DFT results

formula & symmetry & case & method & remark & result & observed \\
\hline
Li2Co3CuB & Fd-3m & - & PBE & - & a-axis length 10.48 angstrom & - \\
cubic Ge$_{6}$Hf$_{4}$Ni$_{7}$ & Im$\bar{3}$m & +1.5% equibiaxial strain in (001) & r2SCAN & - & ρ$_{calc}$ 10.61 g/cc; mean nearest-neighbour distance 2.518 angstrom; minimum first-shell distance around Ni 2.424 angstrom; maximum first-shell bond length around nickel 2.511 angstrom; strain along the (001) plane normal -1.551 % & - \\
Bi$_{2}$S$_{3}$ & - & nanosheet & r2SCAN & - & E$_{vac}$ − E$_{CBM}$ 5.26 eV & - \\
cubic B$_{12}$Th & Fm$\bar{3}$m & at 5 gigapascals & SevenNet-l3i5 (machine-learned potential) & - & mean atomic volume 8.2 Å³ per atom & - \\
In2GaP2As & P3m1 & - & BLYP & - & mean atomic volume 27.4 Å³ per atom & - \\
trigonal LaLuO$_{3}$ & P3m1 & - & PBE & - & computed E$_{g}$^dir 4.372 eV & LaLuO3 (Pnma): optical gap = 5.6 eV (at an unstated temperature, on a single crystal) \\
TbAs & Fm-3m & -1.5% biaxial strain in the (001) plane & PBEsol & - & ρ$_{calc}$ 8.367 g/cc; mean nearest-neighbour distance 2.836 angstrom; minimum first-shell distance around Tb 2.836 angstrom; maximum first-shell bond length around terbium 2.885 angstrom; strain along the (001) plane normal 0.181 % & - \\
monoclinic ordered NiGe$_{0.25}$Si$_{0.75}$ & Pm & - & RPBE & - & density of electronic states g(E) within roughly 0.2 eV on either side of the Fermi level 0.274 states/eV per atom & - \\
tetragonal C$_{2}$NbV & P4/mmm & - & MACE-MPA-0 (machine-learned potential) & - & K$_{0}$ 306 GPa & - \\
trigonal ordered Ge$_{0.875}$Si$_{0.125}$ & P3m1 & -1.5% [11$\bar{2}$0] uniaxial strain & Tersoff (force field) & - & frequency of the lowest Γ-point optical mode (negative values denote imaginary frequencies) 74.73 1/cm & - \\
tetragonal AgScSe$_{2}$ & P4/mmm & - & LDA & - & density of electronic states g(E) within roughly 0.2 eV on either side of the Fermi level 0.341 states/eV per atom & - \\
2H-S$_{2}$Sn & - & at 1.5 gigapascals & PBE+D3(BJ) & without LO-TO splitting & highest phonon wavenumber at q = 0 (without LO–TO splitting) 336 1/cm & S2Sn (P-3m1) at ambient pressure: highest zone-centre phonon = 339 cm⁻¹ (single crystal, room-temperature far-infrared reflectivity) \\
Be5S4Te & I-4m2 & - & PBE & - & mean atomic volume 16.0 Å³ per atom & - \\
rhombohedral AlGa$_{2}$LuS$_{6}$ & R3 & - & LDA & - & ρ$_{calc}$ 4.764 g/cc; mean nearest-neighbour distance 2.387 angstrom; a-axis length 6.207 angstrom; lattice parameter c 16.73 angstrom; ⟨d⟩ from the Lu site to its 6 NNs 2.614 angstrom & - \\
In8Se7S & P3m1 & - & PBE+D3(BJ) & - & computed energy band gap 0.27 eV & - \\
α-quartz O$_{2}$Si & P3$_{2}$21 & - & LDA & - & heat of formation -3.15 eV per atom & formation enthalpy = -910.86 kJ/mol (trigonal, 298 K) \\